GGA-PBEsol predicts that Fe2PtNi (P2/m) has a magnetic moment per atom of 1.56 μB per atom.
PBE0 gives tetragonal KNaNiF4 (potassium sodium nickel fluoride) (#107) a magnetic moment per atom of 0.00 μB per atom.
PBE+D3(BJ) predicts that BiVS4 (P2/m) has a magnetic moment per atom of 0.02 μB per atom.
GGA-PBEsol gives antiperovskite Co3ZnN a magnetic moment per atom of 0.57 μB per atom.
PBE+U predicts that cubic Eu3Mg3Sb4 (europium magnesium antimonide) (#220) has a magnetic moment per atom of 0.00 μB per atom.
GGA-PBE gives Mn3Ir2Al3 (P-6m2) (-1% uniaxial strain along [0001]) a magnetic moment per atom of 1.22 μB per atom.
HSE06 hybrid DFT gives GdYPt2Pb2 (R3m) a magnetic moment per atom of 1.30 μB per atom.
PBE+U predicts that GdBSiO5 (P3121) has a magnetic moment per atom of 0.88 μB per atom.
GGA-PBE predicts that Mn2Ni4InSb (R-3m) (+0.5% biaxial strain in the (0001) plane) has a magnetic moment per atom of 1.04 μB per atom.
r2SCAN meta-GGA predicts that monoclinic KCo3F7 (potassium cobalt fluoride) (#15) has a magnetic moment per atom of 0.82 μB per atom.
revPBE predicts that monoclinic CrTiCN (#8) has a magnetic moment per atom of 0.00 μB per atom.
r2SCAN meta-GGA predicts that MnFe2Pd4Pt5 (Pmm2) (+2% uniaxial strain along [010]) has a magnetic moment per atom of 1.16 μB per atom.
GGA-PBEsol gives tetragonal Fe-Co compound FeCo7 (#123) a magnetic moment per atom of 1.73 μB per atom.
r2SCAN meta-GGA gives tetragonal Ca2MnSn2O7 (calcium manganese tin oxide) (#113) a magnetic moment per atom of 0.00 μB per atom.
Measurements on CoPd (Fm-3m) at ambient pressure find a saturation moment per atom of 1.16 μB (extrapolated to 0 K and infinite field, magnetic induction). DFT-LDA gives rhombohedral Co-Pd compound CoPd (#166) (6 GPa) a magnetic moment per atom of 1.07 μB per atom.
WC gives pyrochlore Y2Mo2O7 a magnetic moment per atom of 0.36 μB per atom.
DFT-LDA gives tetragonal La3FeAl2O9 (lanthanum iron aluminum oxide) (#123) a magnetic moment per atom of 0.21 μB per atom.
r2SCAN meta-GGA predicts that rhombohedral Ca3MnNiO6 (calcium manganese nickel oxide) (#167) has a magnetic moment per atom of 0.09 μB per atom.
DFT-LDA predicts that tetragonal FeMn2CSn (#123) has a magnetic moment per atom of 0.46 μB per atom.
When Fe3S4 (Fd-3m) is measured, the net moment is 0.534 μB/atom (at 5 K, from the saturation magnetisation, on a powder of microcrystals). r2SCAN meta-GGA predicts that cubic Fe3S4 (iron sulfide) (#216) has a magnetic moment per atom of 0.43 μB per atom.
GGA-PBEsol gives tetragonal BaFe2HfO6 (barium iron hafnium oxide) (#123) a magnetic moment per atom of 0.41 μB per atom.
GGA-PBE gives MnZn4 (Im-3m) (+2% uniaxial strain along [001]) (remark: not the ground state) a magnetic moment per atom of 0.00 μB per atom.
HSE06 hybrid DFT predicts that monoclinic EuGaO3 (europium gallium oxide) (#12) (-1.6% uniaxial strain parallel to [100]) has a magnetic moment per atom of 1.20 μB per atom.
WC predicts that trigonal CuGaO2 (copper gallium oxide) (#156) has a magnetic moment per atom of 0.00 μB per atom.
PBE+U gives triclinic NaLiCrO3 (sodium lithium chromium oxide) (#1) a magnetic moment per atom of 0.33 μB per atom.
GGA-PBE predicts that MoCrSi2 (P21) (-0.8% biaxial strain in the (001) plane) (remark: doubtful) has a magnetic moment per atom of 0.32 μB per atom.
HSE03 predicts that a 2D slab of CrGeTe3 (keeping the CrSiTe3 lattice) has a magnetic moment per atom of 0.60 μB per atom.
PBEsol+U gives cubic Mn2Ta2O7 (manganese tantalum oxide) (#227) (FM ordering) a magnetic moment per atom of 0.91 μB per atom.
PBE+U gives K2Mn4O7 (P-31m) a magnetic moment per atom of 1.23 μB per atom.
Measurements on unstrained SrRuO3 (GdFeO3-type orthorhombic perovskite, Pnma) find a saturation moment per atom of 0.32 μB (approximate). PW91 gives SrRuO3 (I4/mcm) (+2.25% biaxial strain in the (001) plane, other dimensions held) a magnetic moment per atom of 0.33 μB per atom.
GGA-PBEsol predicts that orthorhombic Fe-Co-Ni compound Fe2Co3Ni3 (#69) (ε = -4.5% along [010], all other strain components zero) has a magnetic moment per atom of 1.46 μB per atom.
GGA-PBE predicts that tetragonal Co4Ti4Si7 (cobalt titanium silicide) (#139) has a magnetic moment per atom of 0.00 μB per atom.